DFT results

formula; space group; case; measured; functional; average volume per atom [A^3/atom]
rubidium lead trifluoride; #198; -; -; DFT (r2SCAN); 22.4
TaPdKSe3; #63; -; -; optB86b-vdW; 22.6
Li4Fe5MoO10; P-1; -; -; r2SCAN+U; 9.4
HgNd2O4; #12; -; -; r2SCAN+rVV10; 16.5
Rh2PaLu; #225; -; -; DFT (r2SCAN); 19.7
sodium manganese orthosilicate; #7; -; -; DFT-PBE; 13.5
Ni3W2Si; #166; -; -; DFT-PBE; 12.3
Y3RuAl3Si2; P-62m; -; -; DFT (r2SCAN); 19.4
TlLu2AsSe2; R-3m; -; -; r2SCAN+rVV10; 26.2
Al5Co2Nb; #139; -; -; DFT (r2SCAN); 13.5
C4N2Cl6; #2; -; -; r2SCAN+rVV10; 22.3
Pd4B; C222; no spin; -; DFT (r2SCAN); 13.7
CoScSi; #189; -; -; DFT (r2SCAN); 14.4
lanthanum oxytelluride; #139; -; volume = 22.13 Å³/atom (diffraction); DFT-PBE; 22.6
MnHF; #31; -; -; DFT (r2SCAN); 11.1
FeTa2Se6; P63/mcm; -; -; r2SCAN+rVV10; 21.3
tetragonal AgCsCl2; -; -; AgCsCl2 (Cmcm): volume = 29.84 Å³/atom (diffraction); r2SCAN+rVV10; 30.5
ThSO7Te; #14; -; volume = 14.48 Å³/atom (293 K, diffraction); DFT (r2SCAN); 14.5
UMgRa2O6; #225; -; -; hybrid DFT (HSE06); 15.2
MnCs2I4; #11; -; -; r2SCAN+rVV10; 46.1
MnFeP2; Pmc21; -; -; DFT (r2SCAN); 11.8
CoLaGe3; #107; -; volume = 18.67 Å³/atom (diffraction); DFT-PBE; 18.9
Y2Pt3Zn; P63/mmc; -; -; DFT (r2SCAN); 18.4
Sn4AuRb5; #2; -; -; DFT (r2SCAN); 45.0
ordered ZnIn0.5Ga0.5Te2; #40; -; -; r2SCAN+rVV10; 30.4
PbMn2O6; P-31m; -; -; r2SCAN+U; 10.7
lanthanum sulfochloride; #62; -; LaSCl (Pbcm): volume = 28.01 Å³/atom (diffraction); DFT-PBE; 24.2
Au2Nb; #191; -; volume = 16.69 Å³/atom (diffraction); DFT-PBE; 17.5
CaCu5-type lanthanum pentanickel; #191; -; volume = 14.42 Å³/atom (diffraction); DFT-PBE; 14.4
Li2In2GeSe6; Cc; -; volume = 25.68 Å³/atom (296 K, diffraction); r2SCAN+rVV10; 25.8
HgSr2S3; #12; -; -; DFT (r2SCAN); 27.9
Mn2LiAsO6; #1; -; -; r2SCAN+U; 10.0